Computed values

With r2SCAN, we obtain for AgPd₅Sc₂ [Pbam, No. 55] a B0 of 151 GPa.

With r2SCAN, we obtain for Ti2GaN [P63/mmc] a B0 of 172 GPa. As measured, Ti2GaN (P63/mmc) has a bulk modulus of 189 GPa (anvil cell compression).

With r2SCAN, we obtain for Cu₂Ge₄La₃ [C2/m, No. 12] a B0 of 83 GPa.

Calculations on Ir₄Ru₅ [I4/mmm, No. 139] with r2SCAN yield a B0 of 357 GPa.

With r2SCAN, we obtain for CF₂Y₂ [P3̄m1, No. 164] a B0 of 124 GPa.

With r2SCAN, we obtain for CRe₂ [R3m, No. 160] a B0 of 415 GPa. Experimentally, CRe2 (P63/mmc) has a bulk modulus of 375 GPa (single crystal, single-crystal XRD under compression).

With r2SCAN, we obtain for pyrite-type N₂Pd [Pa3̄, No. 205] a B0 of 67 GPa.

With r2SCAN, we obtain for Al₉Ca₂Pt₃ [Cmcm, No. 63] a B0 of 117 GPa.

Calculations on Ag₆F₁₂Ir [R3̄, No. 148] with r2SCAN yield a B0 of 55 GPa.

Calculations on Al₄Fe₇Ga [Cm, No. 8] with r2SCAN yield a B0 of 129 GPa.

With r2SCAN, we obtain for CdO₅Si₂ [Pbam, No. 55] a B0 of 222 GPa.

With r2SCAN, we obtain for BiDy₅Hg₂ [I4/mcm, No. 140] a B0 of 63 GPa.

With r2SCAN+U, we obtain for CrF₃ [R3̄c, No. 167] a B0 of 41 GPa. Measurements on it find a bulk modulus of 29.2 GPa (high-pressure neutron powder diffraction).

With r2SCAN+D4, we obtain for IO₃ [P1̄, No. 2] a B0 of 45 GPa.

With r2SCAN, we obtain for Al₂Ni₄Ti₃ [P3̄m1, No. 164] a B0 of 165 GPa.

Calculations on Ga₂K₂O₇Sb₂ [P3̄, No. 147] with r2SCAN yield a B0 of 46 GPa.